Simulation summary

Q: What does r2SCAN give for ordered Mg2Hf0.5Ti0.5S4 (space group P2221, no. 17)?
A: The mean atomic volume is 20.8 Å3/atom.

Task: estimate the PBE result for Nb4Cr2C3 (space group P-3m1, no. 164).
Answer: mean atomic volume 12.8 Å3/atom

Q: What does PBE give for TiW (space group Cmmm) (+1.5% uniaxial strain along [010])?
A: The mean atomic volume is 16.2 Å3/atom.

Task: estimate the PBE+U result for NiCoK3O4 (space group Cmcm, no. 63).
Answer: mean atomic volume 16.8 Å3/atom

Task: estimate the PBEsol result for CrMo4Zr3N8 (space group P3m1, no. 156) (-1.6% axial strain in the [0001] direction) (remark: doubtful).
Answer: mean atomic volume 10.3 Å3/atom

Q: What does vdW-DF-cx give for AgSbCl4 (space group C2/m) (+3% biaxial strain in the (100) plane)?
A: The mean atomic volume is 27.6 Å3/atom.

Task: estimate the PBEsol result for In2YN3 (space group P-3m1, no. 164).
Answer: mean atomic volume 13.1 Å3/atom

Q: What does PBE give for C15b SnCu4Mg (+1.5% axial strain in the [110] direction)?
A: The mean atomic volume is 14.9 Å3/atom.

Task: estimate the PBE result for BiCs3 (space group Fm-3m, no. 225).
Answer: mean atomic volume 53.9 Å3/atom

Task: estimate the PBE+D3(BJ) result for MoSnS4 (space group P-6m2, no. 187) ((0001) biaxial strain, ε = +1%).
Answer: mean atomic volume 19.8 Å3/atom

Q: What does MACE-MPA-0 (machine-learned potential) give for Ti3Ta3C4 (space group P3m1, no. 156)?
A: The mean atomic volume is 12.8 Å3/atom.

Task: estimate the PET-OMAD-S (machine-learned potential) result for 8H-ZnS (space group P63mc, no. 186) ((0001) biaxial strain, ε = +1.6%).
Answer: mean atomic volume 19.7 Å3/atom
In experiments on unstrained ZnS (8-layer polytype, P63mc), the volume is 19.71 Å³/atom (diffraction).